First-principles data

| Formula | Space group | System | Functional | Remark | Volume per atom [Å3/atom] | measured |
|---|---|---|---|---|---|---|
| GeSi2O6 | C2 | +2.4% uniaxial strain along [001] | MACE-MPA-0 (machine-learned potential) | - | 13.8 | - |
| rhombohedral ordered Ta0.2Nb0.8N | R-3m | - | PET-OMAD-S (machine-learned potential) | - | 10.5 | - |
| monoclinic NiCu5 | C2/m | - | DFT-r2SCAN | - | 11.3 | - |
| tetragonal LaMnZn2 | P4/mmm | - | DFT-PBEsol | - | 18.3 | - |
| orthorhombic Ta2O5 | Pmmn | pressurized to 12 GPa | SevenNet-0 (machine-learned potential) | - | 13.5 | Ta2O5 (Pmmm) at ambient pressure: volume 12.73 Å³/atom (diffraction) |
| hexagonal ZrS | P63/mmc | - | DFT-r2SCAN | - | 17.7 | ZrS (P4/nmm): volume 19.88 Å³/atom (diffraction) |
| TiMo | Cmmm | - | DFT-PBE | - | 16.0 | - |
| orthorhombic InSb | Pmmn | - | DFT-PBE | - | 28.9 | InSb (F-43m): volume 33.85 Å³/atom (diffraction) |
| monoclinic In2Ga5As2Sb5 | Cm | - | PBE+D4 | - | 28.7 | - |
| rhombohedral Fe2CoPt | R3m | - | DFT-PBE | - | 12.9 | - |
| LaY | P-6m2 | at 2 GPa | DFT-PBE | - | 33.9 | - |
| GeSb2Se4 | R3m | - | rVV10 | - | 27.2 | - |
| tetragonal TiIrCoAl | P4mm | - | DFT-PBEsol | - | 13.1 | - |
| rhombohedral BaZnC2O6 | R-3m | - | DFT-PBEsol | - | 12.1 | - |
| Cs3Cu8Se6 | C2/m | +0.5% biaxial strain in the (001) plane | DFT-PBEsol | - | 21.7 | unstrained Cs3Cu8Se6 (C2/m): volume 22.98 Å³/atom (diffraction) |
| monoclinic V5NiO9F3 | Cm | - | PBE+U | - | 11.0 | - |
| hexagonal Ta2Nb2ZrMoN6 | P-6 | - | DFT-PBEsol | - | 11.3 | - |
| Janus SnSSe | P3m1 | - | vdW-DF2 | - | 28.1 | - |
| hexagonal ordered Mg0.5Zn0.5 | P63/mmc | - | DFT-PBE | - | 18.2 | - |
| hexagonal FeCo2Pt | P-6m2 | - | PET-OMat-S (machine-learned potential) | - | 12.5 | - |
| beta-tin Ge | I41/amd | - | GFN1-xTB (tight binding) | - | 19.2 | Ge (Fd-3m): volume 22.64 Å³/atom (298 K, diffraction) |
| ZrW2 | Fd-3m | -1.2% biaxial strain in the (001) plane | DFT-PBE | - | 18.5 | unstrained ZrW2 (Fd-3m): volume 18.36 Å³/atom (diffraction) |
| W2Co2CuAl3 | Pmmm | +0.75% biaxial strain in the (100) plane | EAM (force field) | doubtful: it relaxed to a cell whose proportions differ from the given one's by over 8% | 14.7 | - |
| orthorhombic ordered GaP0.75As0.25 | Amm2 | uniaxial [100] strain of +1.5% | PET-MAD-S 1.6 (machine-learned potential) | - | 21.0 | - |